Calculated properties

optB88-vdW predicts that ZrTi6N7 (C2/m) (+1.6% biaxial strain in the (001) plane) has a density of states within about 0.4 eV of the Fermi level of 0.436 states/eV per atom. PBEsol gives trigonal ordered AlAs0.5Sb0.5 (P3m1) (ε_biax = -3% in the (0001) plane, all other strains zero) a lowest optical phonon at the zone centre (negative if imaginary) of 30.87 cm⁻¹. PBEsol predicts that rhombohedral ordered Zr0.5Ti0.5O2 (R-3m) (P = 6 GPa) has a volume of 10 Å³/atom. PET-OMat-S (machine-learned potential) predicts that trigonal ordered Cd0.5Zn0.5S (P3m1) has a lowest optical phonon at the zone centre (negative if imaginary) of 55.56 cm⁻¹. PBE predicts that an ultrathin sheet of WS2 has a mean distance to the nearest neighbour of 2.428 Å, a height between the outermost atoms of 3.486 Å, a lattice constant a of 3.200 Å, a lattice constant b of 5.726 Å and a mean distance from the W site to its 8 nearest neighbours of 2.535 Å. PBEsol predicts that rhombohedral BaSnF6 (R-3) (remark: doubtful) has a hole mass (harmonic mean over directions) of 8.336 m_e. CHGNet 0.3.0 (machine-learned potential) predicts that InGaPSb (Pmm2) (+1% biaxial strain in the (001) plane) (remark: doubtful: it relaxed to a cell whose proportions differ from the given one's by over 8%; without LO-TO splitting) has a highest zone-center phonon frequency of 219 cm-1. r2SCAN predicts that alpha2-Ti3Al (ε_[0001] = -0.5%, uniaxial) has a volume of 17 Å³/atom. In experiments on unstrained Ti3Al (P63/mmc), the volume is 16.72 Å³/atom (300 K, diffraction). HSE06@PBE predicts that hexagonal Be2GaN2Cl (P-6m2) has a theoretical band gap of 2.1 eV. PBE gives Cu2FeGeS4 (Fmm2) (+4.5% shear strain between [010] and [001]) a mean distance to the nearest neighbour of 2.288 Å, a shortest distance from Fe to its first shell of neighbours of 2.284 Å and a longest distance from Fe to its first shell of neighbours of 2.312 Å. PBEsol predicts that monoclinic Cs2PbSe3 (C2/m) has a lattice constant a of 14.92 Å, a lattice constant b of 7.432 Å, a lattice constant c of 10.63 Å, a density of 4.891 g/cm³, a mean distance to the nearest neighbour of 2.918 Å and a β of the conventional cell of 125.1 °. rVV10 predicts that trigonal GeBi4Te7 (P-3m1) (ε_[1-100] = -0.75%, uniaxial) (remark: without LO-TO splitting) has a highest zone-center phonon frequency of 139 cm-1. PBE+D3(BJ) predicts that 2H-SnS2 (P-3m1) (-0.8% equibiaxial strain in (0001)) has an energy relative to the unstrained cell of 1.397 meV/atom and a mean in-plane stress, positive in tension of -1.212 GPa. r2SCAN predicts that monoclinic LiBiV2O7 (P2_1) has a largest spin moment on one atom of 0.000 μB. PBE predicts that Ba2LaTaO6 (R-3) (-0.75% uniaxial strain along [0001]) has a lattice constant a of 6.212 Å, a lattice constant c of 14.83 Å, a density of 6.940 g/cm³, a mean distance to the nearest neighbour of 2.205 Å, a shortest distance from O to its first shell of neighbours of 2.020 Å and a longest distance from O to its first shell of neighbours of 2.020 Å. SevenNet-0 (machine-learned potential) predicts that rhombohedral NiZnNI (R3m) has an elastic constant C11 of 45.92 GPa, an elastic constant C12 of 71.77 GPa, an elastic constant C13 of 9.24 GPa, an elastic constant C33 of 54.68 GPa and an elastic constant C44 of 3.71 GPa. PBE predicts that orthorhombic Ni2GaSb (Pmn2_1) (+3.6% equibiaxial strain in (001)) has a volume of 16 Å³/atom. PBE gives Ge2BiSb3S8 (C222) a volume of 24 Å³/atom. PBE0 gives monoclinic VBrCl (Cm) (P = 2 GPa) a theoretical band gap of 4.7 eV. MACE-MPA-0 (machine-learned potential) gives Pb2SnTiO6 (P4mm) (remark: without LO-TO splitting) a highest zone-center phonon frequency of 740 cm-1. PBEsol gives ErRePt4 (F-43m) a volume of 17 Å³/atom. LAK predicts that ZrSiCSn (Pmm2) has a density of states within about 0.2 eV of the Fermi level of 0.613 states/eV per atom and a mean Fermi velocity of 4.035 10⁵ m/s. PBE predicts that SrMgTi2O6 (I4mm) has a formation energy of -3.0 eV/atom. r2SCAN gives VOTe (Cmmm) a density of states within about 0.2 eV of the Fermi level of 0.461 states/eV per atom, a spin polarisation near the Fermi level of 64.08 % and a largest spin moment on one atom of 1.855 μB.